Simulation summary

When Zn substituting for Al (site 1 of 5) in GaAl5P4As2 in P3m1 (5% Zn) is calculated with r²SCAN, the a is 3.909 Å, the c-axis lattice parameter is 19.27 Å, the mean dopant–neighbour distance over the 4 closest atoms is 2.416 Å and the ΔV/V (per-atom volumes) is -0.124 %.
When Bi$_{3}$AsS$_{3}$ in P2$_{1}$/m, no. 11 is calculated with HSE, the a is 8.401 Å, the b-axis length is 4.109 Å, the c-axis lattice parameter is 11.66 Å, the volumetric mass density is 6.693 g cm⁻³, the average nearest-neighbour interatomic distance is 2.651 Å and the angle between the a and c axes of the conventional cell is 100.2 °.
When Zr$_{Nb}$ in cubic perovskite BaNbO$_{3}$ in Pm$\bar{3}$m, no. 221 (x_Zr = 14.3%) is calculated with r²SCAN, the a is 4.114 Å, the mean dopant–neighbour distance over the 6 closest atoms is 2.103 Å and the ΔV/V (per-atom volumes) is 1.040 %.
We ran HSE on ReGe$_{11}$N$_{12}$O$_{6}$ in P1, no. 1 and found that its a is 7.531 Å, its b-axis length is 7.590 Å and its c-axis lattice parameter is 7.787 Å.
When ordered In$_{0.625}$Al$_{0.375}$P in Cm, no. 8 is calculated with r²SCAN, the a is 27.56 Å, the b-axis length is 4.045 Å and the c-axis lattice parameter is 7.019 Å.
When Zn$_{Pt}$ in HfPtSi in Pnma, no. 62 (on 1 of 8 sublattice sites) is calculated with r²SCAN, the a is 6.545 Å, the b-axis length is 3.899 Å, the c-axis lattice parameter is 7.521 Å, the mean dopant–neighbour distance over the 12 closest atoms is 2.820 Å and the ΔV/V (per-atom volumes) is -0.035 %.
When Y$_{2}$PtPd$_{3}$In$_{2}$ in P3m1, no. 156 is calculated with r²SCAN, the a is 4.569 Å and the c-axis lattice parameter is 8.960 Å.
We ran r²SCAN on Se$_{Sb}$ in Ga$_{3}$NPSb in C2, no. 5 (on 1 of 5 sublattice sites) and found that its a is 5.347 Å, its b-axis length is 16.02 Å, its c-axis lattice parameter is 3.772 Å, its mean dopant–neighbour distance over the 4 closest atoms is 2.516 Å and its ΔV/V (per-atom volumes) is -1.080 %.
We ran r²SCAN on W substituting for Nb in Nb4BSi in P4/mcc (1 in 16) and found that its a is 5.970 Å, its c-axis lattice parameter is 5.009 Å and its ΔV/V (per-atom volumes) is -0.777 %.
When Cd$_{Mg}$ (14-fold site) in Mg$_{4}$Zn$_{3}$ in P6/mmm, no. 191 (on 1 of 24 sublattice sites) is calculated with r²SCAN, the a is 5.144 Å, the c-axis lattice parameter is 5.567 Å, the mean dopant–neighbour distance over the 14 closest atoms is 3.070 Å and the ΔV/V (per-atom volumes) is -0.190 %.
We ran r²SCAN on Ca2PdNi3As4 in P-4m2 and found that its a is 4.178 Å and its c-axis lattice parameter is 9.642 Å.
When MgPb$_{2}$S$_{3}$ in P$\bar{3}$m1, no. 164 is calculated with HSE, the a is 4.022 Å, the c-axis lattice parameter is 10.06 Å, the volumetric mass density is 6.301 g cm⁻³, the average nearest-neighbour interatomic distance is 2.819 Å and the separation of the closest pair of atoms is 2.699 Å.
We ran r²SCAN on TiRu$_{6}$Al$_{5}$ in Cmmm, no. 65 and found that its a is 4.243 Å, its b-axis length is 12.69 Å, its c-axis lattice parameter is 5.998 Å, its volumetric mass density is 8.113 g cm⁻³, its average nearest-neighbour interatomic distance is 2.582 Å and its separation of the closest pair of atoms is 2.571 Å.
When Be$_{Ga}$ (site 3 of 5) in InGa$_{5}$BAs$_{7}$ in R3m, no. 160 (x_Be = 5%) is calculated with r²SCAN, the a is 3.947 Å, the c-axis lattice parameter is 68.51 Å, the mean dopant–neighbour distance over the 4 closest atoms is 2.285 Å and the ΔV/V (per-atom volumes) is -1.171 %.
We ran r²SCAN on orthorhombic Ba2SiO4 in Pnma and found that its a is 7.519 Å, its b-axis length is 5.803 Å and its c-axis lattice parameter is 10.25 Å. As measured, it has a = 7.507, b = 5.811, c = 10.22 Å (powder XRD, on the paper's own axes).
When Sn$_{Cu}$ in γ-TiCu in P4/nmm, no. 129 (on 1 of 16 sublattice sites) is calculated with GGA-PBEsol, the a is 3.100 Å, the c-axis lattice parameter is 5.892 Å, the mean dopant–neighbour distance over the 9 closest atoms is 2.702 Å and the ΔV/V (per-atom volumes) is 2.431 %.
We ran r2SCAN+D3(BJ) on Cd$_{Te}$ in hexagonal gallium telluride in P6$_{3}$/mmc, no. 194 (on 1 of 16 sublattice sites) and found that its a is 4.077 Å, its c-axis lattice parameter is 16.80 Å, its mean dopant–neighbour distance over the 3 closest atoms is 2.647 Å and its ΔV/V (per-atom volumes) is -0.795 %.
When Zr3C2Sn in P63/mmc is calculated with r²SCAN, the a is 3.372 Å and the c-axis lattice parameter is 20.01 Å. Measurements on it find a = 3.36, c = 19.88 Å.
We ran r²SCAN on Pb substituting for Ba in BaTeS3 in Pnma (1 in 8) and found that its a is 7.539 Å, its b-axis length is 6.957 Å, its c-axis lattice parameter is 11.01 Å, its mean dopant–neighbour distance over the 9 closest atoms is 3.386 Å and its ΔV/V (per-atom volumes) is -0.767 %.
When Bi substituting for Sn (next to 3 S and 3 Se) in NbSn4S8Se2 in P-3m1 (1 in 16) is calculated with r2SCAN+D3(BJ), the a is 3.650 Å, the c-axis lattice parameter is 29.96 Å, the mean dopant–neighbour distance over the 6 closest atoms is 2.733 Å and the ΔV/V (per-atom volumes) is 0.688 %.
We ran GGA-PBEsol on Zn3In in Cmcm and found that its a is 5.264 Å, its b-axis length is 12.55 Å, its c-axis lattice parameter is 4.181 Å, its volumetric mass density is 7.474 g cm⁻³, its average nearest-neighbour interatomic distance is 2.617 Å and its separation of the closest pair of atoms is 2.522 Å.
We ran GGA-PBEsol on O substituting for Se in rock-salt SnSe in Fm-3m (1 in 27) and found that its a is 5.923 Å, its mean dopant–neighbour distance over the 6 closest atoms is 2.895 Å and its ΔV/V (per-atom volumes) is -0.475 %.
We ran HSE on Al$_{2}$SSe$_{2}$ in Imm2, no. 44 and found that its a is 3.832 Å, its b-axis length is 11.41 Å, its c-axis lattice parameter is 5.613 Å, its volumetric mass density is 3.301 g cm⁻³, its average nearest-neighbour interatomic distance is 2.282 Å and its separation of the closest pair of atoms is 2.184 Å.
We ran r2SCAN+rVV10 on Ir substituting for Hf in 1T-HfTe2 in P-3m1 (1 in 9) and found that its a is 3.928 Å, its c-axis lattice parameter is 6.797 Å, its mean dopant–neighbour distance over the 6 closest atoms is 2.737 Å and its ΔV/V (per-atom volumes) is -1.796 %.
When Pt substituting for Ir in FeIr3 in Pm-3m (8.33% Pt) is calculated with GGA-PBEsol, the a is 3.784 Å, the mean dopant–neighbour distance over the 12 closest atoms is 2.693 Å and the ΔV/V (per-atom volumes) is 3.040 %.
We ran GGA-PBEsol on tricalcium uranate in R$\bar{3}$, no. 148 and found that its a is 9.567 Å and its c-axis lattice parameter is 11.34 Å.
We ran r²SCAN on BaInVF$_{6}$ in P3m1, no. 156 and found that its a is 5.804 Å and its c-axis lattice parameter is 4.625 Å.
We ran r²SCAN on WMoCr in P3m1 and found that its a is 4.328 Å and its c-axis lattice parameter is 5.313 Å.
When Hf$_{2}$TiSi$_{2}$ in P4/mbm, no. 127 is calculated with r²SCAN, the a is 6.800 Å, the c-axis lattice parameter is 3.700 Å, the volumetric mass density is 8.948 g cm⁻³, the average nearest-neighbour interatomic distance is 2.574 Å and the separation of the closest pair of atoms is 2.424 Å.
When Co substituting for V in VNbO4 in Pmma (1 in 4) is calculated with r²SCAN, the a is 3.911 Å, the b-axis length is 6.172 Å, the c-axis lattice parameter is 8.838 Å, the mean dopant–neighbour distance over the 5 closest atoms is 1.977 Å and the ΔV/V (per-atom volumes) is -0.620 %.
When Ga$_{5}$AlN$_{6}$ in Pmm2, no. 25 is calculated with HSE, the a is 3.167 Å, the b-axis length is 9.497 Å and the c-axis lattice parameter is 4.475 Å.
We ran r²SCAN on I substituting for Se (site 5 of 6) in Cd2Zn2Se3Te in Pm (1 in 12) and found that its a is 7.400 Å, its b-axis length is 4.274 Å, its c-axis lattice parameter is 14.13 Å, its mean dopant–neighbour distance over the 4 closest atoms is 2.976 Å and its ΔV/V (per-atom volumes) is 2.934 %.